Calculated properties

BaSe (Fm-3m, #225), on the lattice of SrSe
functional: GGA-PBE
theoretical Eg (direct): 1.806 eV
experiment: unstrained BaSe (NaCl type, Fm-3m): smallest direct gap = 3.66 eV (single crystal, 2 K, direct gap at X point)

GeSi5 (P3m1, #156), at 2 GPa
functional: GFN1-xTB (tight binding)
theoretical Eg (direct): 1.138 eV

SnZnO3 (C2/m, #12)
functional: PBE0@PBE
theoretical Eg (direct): 3.339 eV
experiment: SnZnO3 (R-3): optical gap = 3.7 eV (at an unstated temperature, by optical absorption)

SnCSi2O8 (P3m1), at 6 GPa
functional: GGA-PBE
theoretical Eg (direct): 3.111 eV

CuAu-ordered GaP0.5As0.5 (P-4m2, #115), -1% biaxial strain in the (001) plane
functional: GW (G₀W₀@LDA)
theoretical Eg (direct): 1.666 eV
experiment: GaP0.5As0.5 (alloy, F-43m): smallest direct gap = 2.04 eV (polycrystal, 1e+17 carriers per cm³, 300 K, electroreflectance)

ordered GaP0.2As0.8 (R3m, #160), +1.5% biaxial strain in the (0001) plane
functional: TPSS
theoretical Eg (direct): 0.597 eV
experiment: unstrained GaP0.2As0.8 (alloy, F-43m): band gap = 1.62 eV (300 K)

Mg2SnGeO6 (R3)
functional: r2SCAN0
theoretical Eg (direct): 5.580 eV

RuFeS4 (P2/m), +1.5% biaxial strain in the (010) plane, other dimensions held
functional: GW (G₀W₀@PBEsol)
theoretical Eg (direct): 0.947 eV

Ti2ZrPb3O9 (P4mm, #99)
functional: HSE
theoretical Eg (direct): 3.367 eV

AlBiAu2O4 (P-3m1, #164)
functional: GGA-PBEsol
remark: doubtful: the gap is so narrow that the bands may be crossed or inverted
theoretical Eg (direct): 0.773 eV

BiLiGe2O6 (P4/mmm, #123)
functional: r²SCAN
theoretical Eg (direct): 2.894 eV

ZnCl2 (Pna21, #33)
functional: HSE06@PBE
theoretical Eg (direct): 5.433 eV

MnSO4 (Cmcm), spins alternating (001) planes
functional: HSEsol
theoretical Eg (direct): 6.074 eV
largest local spin magnetic moment μ_spin: 4.610 Bohr magnetons
experiment: MnSO4 (orthorhombic, Cmcm): ordered moment = 4.8 μB (for Mn, 4.2 K)

PbAl2TiO6 (P4/mmm)
functional: HSEsol
theoretical Eg (direct): 1.804 eV

PbMgS2 (Pmmn, #59), +2% uniaxial strain along [100]
functional: GGA-PBEsol
theoretical Eg (direct): 1.512 eV

Ga6P2As3Sb (Cm, #8)
functional: PBE0@PBE
theoretical Eg (direct): 1.519 eV

InGa2PAs2 (Imm2), -3% biaxial strain in the (001) plane
functional: HSE06@PBE
theoretical Eg (direct): 1.176 eV

Cs2S (P63/mmc, #194)
functional: GW (G₀W₀@LDA)
theoretical Eg (direct): 3.940 eV

3C-SiC
functional: HSE03
theoretical Eg (direct): 5.487 eV
experiment: smallest direct gap = 6.0 eV (3C, 298 K)

ordered SnS1.25Se0.75 (Cm, #8)
functional: DFT-LDA
theoretical Eg (direct): 0.340 eV
experiment: SnS1.25Se0.75 (alloy, P-3m1): optical gap = 1.71 eV (300 K, piezoreflectance)

AlYScN3 (P3m1, #156)
functional: GGA-PBEsol
theoretical Eg (direct): 1.415 eV

ordered AlP0.5As0.5 (R3m, #160), at 2 GPa
functional: HSE06@PBE
theoretical Eg (direct): 3.002 eV

ordered Ga0.5Al0.5N (P3m1, #156)
functional: HSE
theoretical Eg (direct): 3.851 eV

NaCa2LaTi4O12 (P-42m)
functional: rev-vdW-DF2
theoretical Eg (direct): 1.858 eV